{"formula": "tetragonal KMnSb", "sg": "#129", "xc": "DFT-PBEsol", "density ρ [g/cm3]": 4.374, "mean nearest-neighbour distance [Å]": 2.951, "lattice constant a [Å]": 4.488, "lattice constant c [Å]": 8.134, "mean distance d_avg of the 18 nearest atoms from the K site [Å]": 3.909, "experiment": "a = 4.629 Å (powder, 11 K, neutron diffraction)"}
{"formula": "MoS2 (molybdenum disulphide)", "case": "2D sheet", "xc": "hybrid DFT (HSE06)", "calculated minimum direct band gap [eV]": 2.416}
{"formula": "MnNi2Si", "sg": "Fm-3m", "xc": "PW91", "degree of spin polarisation around EF [%]": -26.10, "highest spin magnetic moment among all atomic sites [Bohr magnetons]": 3.140}
{"formula": "TaVSe2Te2", "sg": "P-6m2", "case": "on the lattice of TaNbSe2Te2", "xc": "DFT (r2SCAN)", "net spin moment [μB/atom]": 0.18}
{"formula": "galena (lead(II) sulfide)", "case": "ε_[110] = +3%, uniaxial", "xc": "DFT-PBEsol", "density ρ [g/cm3]": 7.652, "mean nearest-neighbour distance [Å]": 2.946, "minimum first-shell coordination distance d_min of Pb [Å]": 2.946, "maximum distance from Pb to its first-shell neighbors [Å]": 2.970, "average lateral strain [%]": -0.949, "experiment": "unstrained PbS (cubic, Fm-3m): density = 7.5973 g/cm³"}
{"formula": "ZrGeO4", "sg": "Cmmm", "case": "+2% uniaxial strain along [100]", "xc": "DFT-PBE", "calculated minimum direct band gap [eV]": 1.390}
{"formula": "Li2TiMoO6", "sg": "R-3", "xc": "PBEsol+U", "V/N [Å^3/atom]": 10.1}
{"formula": "Ba2Ta2O7", "sg": "Imma", "case": "+2.25% biaxial strain in the (010) plane, other dimensions held", "xc": "DFT-PBE", "energy relative to the unstrained structure [meV per atom]": 13.86, "⟨σ∥⟩ (tension positive) [GPa]": 6.554}
{"formula": "PbO (lead monoxide)", "case": "2D sheet, uniaxial strain of +2% parallel to the shortest primitive vector", "xc": "hybrid DFT (HSE06)", "ionisation energy [eV]": 5.27}
{"formula": "WReS4", "case": "2D sheet", "xc": "DFT-PBEsol", "mean nearest-neighbour distance [Å]": 2.375, "vertical height h between the lowest and highest atoms [Å]": 3.276, "lattice constant a [Å]": 5.381, "length of lattice vector b [Å]": 6.296, "mean distance d_avg of the 6 nearest atoms from the W site [Å]": 2.411}
{"formula": "hexagonal BiVTe4", "sg": "#187", "case": "lattice parameters set to BiTaTe4 values", "xc": "DFT (r2SCAN)", "calculated electronic band gap [eV]": 0.00}
{"formula": "alpha-tantalum metal", "case": "(001) biaxial strain, ε = +0.5%", "xc": "SCAN", "electronic DOS in a window of about ±0.2 eV centered on the Fermi energy [states/eV per atom]": 1.299, "average band velocity magnitude at EF [10⁵ m/s]": 6.250}